Calculated properties

At the SCAN level, W4Mo (R-3m) shows a volume per atom of 15.5 Å³ per atom.
At the PBE+U level, Gd3Ni3Zn (Cmcm) shows a volume per atom of 19.6 Å³ per atom.
According to PET-OMat-S (machine-learned potential), CdHgSe2 (R3m) has a volume per atom of 30.4 Å³ per atom.
At the SevenNet-0 (machine-learned potential) level, Pb2TiSnO6 (Pmm2) (under biaxial strain of -1.2% in the (001) plane) (remark: doubtful: it relaxed to a cell whose proportions differ from the given one's by over 8%) shows a volume per atom of 14.6 Å³ per atom.
According to PET-OMat-S (machine-learned potential), Na2NiCl4 (I41/amd) has a volume per atom of 23.9 Å³ per atom.
At the Stillinger-Weber (force field) level, hexagonal ZnS (uniaxial [1-100] strain of -3%) shows a volume per atom of 19.6 Å³ per atom. As measured, unstrained ZnS (P63mc) has a volume of 19.81 Å³/atom (diffraction).
At the PET-OMat-S (machine-learned potential) level, CoNi5O6 (P-3m1) (under biaxial strain of +2.4% in the (0001) plane) shows a volume per atom of 9.8 Å³ per atom.
At the PET-MAD-S 1.6 (machine-learned potential) level, TaWO4 (Cmmm) shows a volume per atom of 11.4 Å³ per atom.
According to GGA-PBE, Al2NP (R3m) (-1.5% uniaxial strain along [0001]) has a volume per atom of 15.2 Å³ per atom.
At the GGA-PBEsol level, Pb2SeTe (P4mm) (uniaxial [001] strain of -1%) shows a volume per atom of 31.0 Å³ per atom.
According to SevenNet-0 (machine-learned potential), In3ScO6 (R3) has a volume per atom of 13.0 Å³ per atom.
According to DFT-LDA, Na4Br3Cl (Pm-3m) (under biaxial strain of +2% in the (001) plane) has a volume per atom of 24.1 Å³ per atom.